When RbMgF3 (rubidium magnesium fluoride) in Pm-3m is calculated with LAK, the enthalpy of formation is -3.66 eV per atom.
We ran MACE-MPA-0 (machine-learned potential) on TiWAl2 in Cmmm and found that its enthalpy of formation is -0.23 eV per atom.
When Au3Se2 in P-42_1m is calculated with LAK (remark: doubtful: it includes the strain energy of another functional's geometry), the enthalpy of formation is 0.17 eV per atom.
We ran PBE on TiSn3S7Te in R3m and found that its enthalpy of formation is -0.50 eV per atom.
When Ca2Sn2Se3Te3 in Cm is calculated with PBEsol, the enthalpy of formation is -0.74 eV per atom.
When TaOSe in Cmmm is calculated with r2SCAN, the enthalpy of formation is -1.65 eV per atom.
When Fe2CoMn in R-3m is calculated with PET-OMat-S (machine-learned potential), the enthalpy of formation is 0.07 eV per atom.
We ran WC on T1-phase sodium niobate in Cmcm (remark: doubtful: it includes the strain energy of another functional's geometry) and found that its enthalpy of formation is -2.57 eV per atom. Measurements on NaNbO3 (orthorhombic perovskite, Pbcm) find a formation enthalpy of -1299 kJ/mol (powder, 298 K, oxide melt solution calorimetry with thermochemical cycle).
We ran revTPSS on Sn4Si3C in Pm and found that its enthalpy of formation is 0.19 eV per atom.
When SrInSn in P6_3/mmc is calculated with MACE-MPA-0 (machine-learned potential), the enthalpy of formation is -0.52 eV per atom.
When TiSi3O8 in I-42d (I212121 atomic arrangement) is calculated with PBEsol, the enthalpy of formation is -2.89 eV per atom.
We ran PBE on CoAg in P4mm (remark: doubtful: it includes the strain energy of another functional's geometry) and found that its enthalpy of formation is 0.33 eV per atom.
When In6P5As in P3m1 is calculated with SevenNet-0 (machine-learned potential), the enthalpy of formation is -0.21 eV per atom.
When In2PSb in P3m1 is calculated with PBEsol, the enthalpy of formation is -0.07 eV per atom.
When InAl6Sb5As2 in Imm2 is calculated with r2SCAN (remark: doubtful: it includes the strain energy of another functional's geometry), the enthalpy of formation is -0.32 eV per atom.
We ran PBE on Nb6CN2 in P312 (remark: doubtful: it includes the strain energy of another functional's geometry) and found that its enthalpy of formation is -0.84 eV per atom.
When InGe in P6_3/mmc is calculated with vdW-DF-cx (remark: doubtful: it includes the strain energy of another functional's geometry), the enthalpy of formation is 0.22 eV per atom.
We ran PET-MAD-S 1.6 (machine-learned potential) on BaSr3F8 in Pm-3m and found that its enthalpy of formation is -4.25 eV per atom.
When NbSiAs in P4/nmm is calculated with PBEsol, the enthalpy of formation is -0.68 eV per atom.
When InFeO2 in Fddd is calculated with PBE+U, the enthalpy of formation is -1.26 eV per atom.
When InGa2AlO6 in R3 (R3 ordered phase, 50% dissimilar pairs) is calculated with PBE, the enthalpy of formation is -2.01 eV per atom.
We ran PBEsol on Ti3WSi4 in Pm and found that its enthalpy of formation is -0.64 eV per atom.
We ran SevenNet-0 (machine-learned potential) on Au2In6Pb in P-3m1 and found that its enthalpy of formation is -0.14 eV per atom.
When GeBiSbTe4 in R3m is calculated with PET-OMat-S (machine-learned potential) (remark: doubtful: it includes the strain energy of another functional's geometry), the enthalpy of formation is 0.01 eV per atom.
When Pd2GeSi in Cm is calculated with PBEsol (remark: doubtful: it includes the strain energy of another functional's geometry), the enthalpy of formation is -0.51 eV per atom.
We ran LAK on BaZnSbF in P4/nmm and found that its enthalpy of formation is -2.02 eV per atom.
When TaW2Mo2C5 in P3m1 (P3m1 ordered phase, 17% dissimilar pairs) is calculated with PBEsol, the enthalpy of formation is -0.24 eV per atom.
When HfZrO4 (HZO) in I4_1/a is calculated with PBE (remark: doubtful: it includes the strain energy of another functional's geometry), the enthalpy of formation is -3.46 eV per atom.
We ran PBEsol on Sr2HgOsO6 in Fm-3m and found that its enthalpy of formation is -1.60 eV per atom.
We ran PBEsol on NbAl5 in P6322 (remark: doubtful: it includes the strain energy of another functional's geometry) and found that its enthalpy of formation is -0.21 eV per atom.
When Rb2K2Ni3O6 in C2/m is calculated with PBE+U, the enthalpy of formation is -1.26 eV per atom.
When HfCr5CN5 in P3m1 is calculated with MACE-MPA-0 (machine-learned potential), the enthalpy of formation is -0.49 eV per atom.